{"formula": "tetragonal perovskite strontium stannate", "case": "start: r²SCAN", "xc": "GW (G0W0 from r²SCAN)", "calculated energy gap [eV]": 4.12, "measured": "SrSnO3 (orthorhombic perovskite, Pnma): band gap 4.27 eV (indirect)"}
{"formula": "Bi6MoO12", "sg": "#148", "xc": "G0W0 with spin-orbit coupling", "calculated energy gap [eV]": 2.57}
{"formula": "ZnInAsSe", "sg": "R3m", "xc": "DFT-HSE06", "calculated energy gap [eV]": 1.02}
{"formula": "La4Si3", "sg": "#220", "xc": "DFT-HSE06", "calculated energy gap [eV]": 0.00}
{"formula": "Rb2S", "sg": "Pnma", "xc": "DFT-HSE06", "calculated energy gap [eV]": 3.11}
{"formula": "Ba3Cr2S6", "sg": "#167", "xc": "DFT-r2SCAN", "calculated energy gap [eV]": 1.29}
{"formula": "clinopyroxene zinc metasilicate", "xc": "DFT-HSE06", "calculated energy gap [eV]": 5.55}
{"formula": "InSbTe2", "sg": "R3m", "xc": "DFT-HSE06", "remark": "without spin-orbit coupling", "calculated energy gap [eV]": 0.31}
{"formula": "geikielite (magnesium titanate)", "sg": "#148", "xc": "DFT-HSE06", "calculated energy gap [eV]": 5.32, "measured": "band gap 3.7 eV (geikielite)"}
{"formula": "yttrium pyrogermanate", "sg": "#96", "xc": "an optimally tuned hybrid with spin-orbit coupling", "calculated energy gap [eV]": 6.97}
{"formula": "Ni2Mn3O8", "sg": "#186", "xc": "r²SCAN+U+rVV10", "calculated energy gap [eV]": 2.01}
{"formula": "Sr9Pb3O2", "sg": "#164", "xc": "DFT-r2SCAN", "remark": "without spin-orbit coupling", "calculated energy gap [eV]": 0.23}
{"formula": "wurtz-stannite Cu2CdSiSe4", "xc": "TASK", "calculated energy gap [eV]": 1.43}
{"formula": "Ag3Sn2Si3P6", "sg": "#217", "xc": "G0W0 with spin-orbit coupling", "calculated energy gap [eV]": 0.55}
{"formula": "orthorhombic holmium orthoferrite", "xc": "DFT-HSE06", "remark": "4f levels left out", "calculated energy gap [eV]": 3.64, "measured": "optical gap 2.07 eV (taking the gap as direct, at room temperature, from a Tauc plot of absorbance, on a polycrystal)"}
{"formula": "strontium fluoroberyllate", "sg": "#14", "xc": "DFT-HSE06", "calculated energy gap [eV]": 10.08}